First-principles data

| formula | space group | case | method | volume [Å^3/atom] | expt. |
|---|---|---|---|---|---|
| galena (lead sulfide) | - | pressurized to 3 GPa | DFT-PBEsol | 24 | PbS (Fm-3m) at ambient pressure: volume 26.06 Å³/atom (250 K, diffraction) |
| AlGa$_2$NAs$_2$ | I$\bar{4}$m2 | - | DFT-PBE | 19 | - |